Simulation summary

Task: estimate the DFT-PBEsol result for the (11-20) facet of rhombohedral Co2Ag2Cu intermetallic (space group R3m) (4.0 Å slab).
Answer: work function 4.47 eV

Task: estimate the optPBE-vdW result for tetragonal NbRu2Ni intermetallic (space group P4/mmm).
Answer: density of states within about 0.4 eV of the Fermi level 0.853 states/eV per atom

Q: What does r2SCAN+D3(BJ) give for a tetragonal Na2TlPO4(100) slab (space group I-42m) (5.6 Å slab)?
A: The ionization energy is 5.64 eV.

Q: What does DFT (LDA) give for In2Te5(I) (space group Cc)?
A: The calculated widest gap near the Fermi level is 0.760 eV and the calculated gap between filled and empty levels is 0.760 eV.

Task: estimate the DFT-PBEsol result for hexagonal magnesium gadolinium aluminum sulfide (MgGd3AlS7) (space group P63).
Answer: lattice constant a 9.645 Å and lattice constant c 6.082 Å

Q: What does DFT-HSE06 give for a neutral missing calcium atom (site 1 of 3) in monoclinic calcium vanadium oxide (Ca5VO6) (space group C2/m) (simulation box of 36 atoms) (remark: not the ground state; doubtful)?
A: The calculated widest gap near the Fermi level is 1.403 eV.

Q: What does rev-vdW-DF2 give for a rhombohedral Sc2SbTe(11-20) slab (space group R3m) (6.0 Å slab)?
A: The density of states within about 0.2 eV of the Fermi level is 0.709 states/eV per atom.

Task: estimate the DFT-r2SCAN result for a neutral Al vacancy (site 4 of 5) in La2AgAl7 (space group P4mm) (40-atom cell).
Answer: mean outward shift of the defect site's first shell of neighbours -0.240 Å and largest shift of a host atom 0.291 Å

Q: What does r2SCAN+rVV10 give for the (100) facet of tetragonal barium magnesium gold silicide (BaMg2AuSi) (space group I4mm) (9.1 Å slab) (remark: doubtful: it includes the strain energy of another functional's geometry)?
A: The surface energy is 1.03 J/m².

Q: What does DFT-PBEsol give for a neutral sodium self-interstitial in trigonal sodium molybdenum fluoride (Na2MoF6) (space group P-31m) (27-atom supercell, referenced to the pure elements)?
A: The formation energy is -1.72 eV.

Q: What does GW (G₀W₀@r2SCAN) give for alpha-Zn3BPO7?
A: The calculated widest gap near the Fermi level is 5.914 eV and the calculated gap between filled and empty levels is 5.914 eV.

Task: estimate the DFT-PBEsol result for the (110) facet of tetragonal HfAuIn intermetallic (space group I4/mmm) (9.5 Å slab).
Answer: surface energy 1.25 J/m²

Q: What does optB88-vdW give for a zinc atom occupying a gallium lattice site in trigonal Sc3RuGa2Al3 intermetallic (space group P31m) (site fraction 1/6)?
A: The density of states within about 0.4 eV of the Fermi level is 0.613 states/eV per atom.

Q: What does DFT-r2SCAN give for a neutral K vacancy in KBe4As3 (space group P4/mmm) (32-atom cell, from the pure elements)?
A: The formation energy is 2.22 eV.

Task: estimate the DFT-HSE06 result for monoclinic Pb3S2Se (space group Cm).
Answer: calculated widest gap near the Fermi level 0.914 eV and calculated gap between filled and empty levels 0.914 eV

Task: estimate the DFT-HSE06 result for an orthorhombic B5PAs2Sb2(010) slab (space group Imm2) (5.2 Å slab).
Answer: calculated band gap 0.00 eV

Task: estimate the WC result for a silver atom occupying a nickel lattice site (site 3 of 3) in orthorhombic calcium iridium nickel antimonide (Ca2IrNi4Sb3) (space group C222) (site fraction 1/12).
Answer: density of states within about 0.4 eV of the Fermi level 0.796 states/eV per atom

Task: estimate the r2SCAN+rVV10 result for a neutral missing oxygen atom (5-fold site) in monoclinic actinium cobalt tin oxide (Ac2CoSnO6) (space group C2/m) (simulation box of 30 atoms) (remark: not the ground state).
Answer: net spin moment of the cell 9 μB and largest spin moment on one atom 2.598 μB

Q: What does DFT-PBEsol give for a scandium atom occupying an yttrium lattice site in hexagonal yttrium nickel arsenide (Y2NiAs2) (space group P63/mmc) (site fraction 1/12)?
A: The substitution energy is 0.35 eV.

Task: estimate the HSEsol+SOC result for La3B2N4 (space group Immm).
Answer: density of states within about 0.2 eV of the Fermi level 0.097 states/eV per atom

Task: estimate the OFR2 result for an iron atom occupying an arsenic lattice site in cubic Cu3AsS4 (space group P-43m) (site fraction 1/4).
Answer: density of states within about 0.4 eV of the Fermi level 0.475 states/eV per atom, spin polarisation near the Fermi level 8.37 %, net spin moment of the cell 3.303 μB and largest spin moment on one atom 3.173 μB

Task: estimate the DFT-PBEsol result for a neutral missing tellurium atom (5-fold site) in tetragonal calcium lanthanum telluride (Ca6LaTe8) (space group I4/mmm) (30-atom supercell, referenced to the pure elements).
Answer: formation energy 1.07 eV

Q: What does PET-MAD-S 1.6 (machine-learned potential) give for the (100) facet of tetragonal hafnium tantalum germanide (HfTa2Ge2) (space group P4/mbm) (10.4 Å slab)?
A: The surface energy is 2.35 J/m².

Task: estimate the DFT-HSE06 result for a molybdenum atom occupying a silicon lattice site in chalcopyrite magnesium silicon phosphide (site fraction 1/16).
Answer: calculated widest gap near the Fermi level 1.441 eV, calculated gap between filled and empty levels 1.441 eV, net spin moment of the cell 2 μB and largest spin moment on one atom 1.312 μB
When undoped MgSiP2 (chalcopyrite, I-42d) is measured, the band gap is 2.34 eV (UV-vis-NIR transmittance).

Task: estimate the DFT-HSE06 result for Sn substituting for P in Be2PN3 (space group Cmc21) (1 in 6).
Answer: calculated gap between filled and empty levels 0.000 eV

Task: estimate the DFT-PBEsol result for IrCo4Al5 (space group P4/mmm).
Answer: lowest optical phonon at the zone centre (negative if imaginary) 87.47 cm⁻¹

Q: What does DFT-PBEsol give for a neutral missing barium atom in tetragonal barium gold tin arsenide (Ba2Au3Sn4As) (space group P-4m2) (simulation box of 30 atoms)?
A: The density of states within about 0.4 eV of the Fermi level is 0.435 states/eV per atom.

Task: estimate the BEEF-vdW result for trigonal mercury antimonide (HgSb2) (space group P-3m1).
Answer: density of states within about 0.4 eV of the Fermi level 0.333 states/eV per atom

Q: What does r2SCAN+D3(BJ) give for a bromine atom occupying an oxygen lattice site (site 2 of 2) in rhombohedral lanthanum bismuth oxide (La3BiO6) (space group R-3) (site fraction 1/24)?
A: The net spin moment of the cell is 1 μB and the largest spin moment on one atom is 0.128 μB.

Q: What does r2SCAN+D3(BJ)-ATM+SOC give for an orthorhombic Mg2Y3Au2AgIn(110) slab (space group Amm2) (5.8 Å slab) (remark: doubtful: it includes the strain energy of another functional's geometry)?
A: The surface energy is 1.39 J/m².

Task: estimate the TASK result for the (100) facet of tetragonal magnesium lanthanum palladium silicide (MgLaPdSi2) (space group I-4m2) (10.4 Å slab).
Answer: work function 3.46 eV

Task: estimate the DD-r2SCANH result for rhombohedral cesium indium fluoride (Cs3InF4) (space group R3m).
Answer: calculated band gap 5.72 eV